First-principles data

| crystal | symmetry | case | observed | theory | remark | computed VBM–CBM gap [eV] |
|---|---|---|---|---|---|---|
| Ge₃Si₁₁ | R3m | [0001] axis strained uniaxially by -1% | - | PBE0 | - | 1.58 |
| Pb2SnTiO6 | I4/m | -1% biaxial strain in the (100) plane | - | LDA | - | 2.08 |
| cubic Y₂O₃ | - | biaxially strained by -1% in the (001) plane | unstrained Y2O3 (cubic, Ia-3): band gap 5.6 eV | HSE06@PBE | - | 5.81 |
| ε-FeSi | - | biaxially strained by -0.8% in the (001) plane | unstrained FeSi (B20 (ε), P213): band gap 0.05 eV | GW (G0W0 from PBEsol) | - | 0.21 |
| TiSiO₄ | C2 | +1.5% (001) biaxial strain, out-of-plane dimension fixed | - | WC | - | 3.73 |
| Ti₃SnS₈ | P4̄m2 | - | - | PBEsol | - | 0.00 |
| Si₂CO₆ | C2 | +2.4% axial strain along [010] at fixed cross-section | - | GW (G0W0 from PBE) | - | 9.23 |
| WSnS₄ | P6̄m2 | - | - | WC | - | 0.00 |
| ordered TiS₁.₂₅Se₀.₇₅ | P3m1 | P3m1 ordering, 10% unlike pairs | - | GFN1-xTB (tight binding) | doubtful: it relaxed to a cell whose proportions differ from the given one's by over 8% | 0.00 |
| WSeTe | - | atomically thin sheet | - | r²SCAN+rVV10 | - | 1.36 |
| ordered In₀.₅Ga₀.₅N | Pmc2₁ | - | In0.5Ga0.5N (alloy, wurtzite, P63mc): band gap 1.75 eV (film, 295 K, optical absorption) | PBE+D3 | - | 0.43 |
| Cr6Cu2CN | Fm-3m | - | - | LDA | - | 0.00 |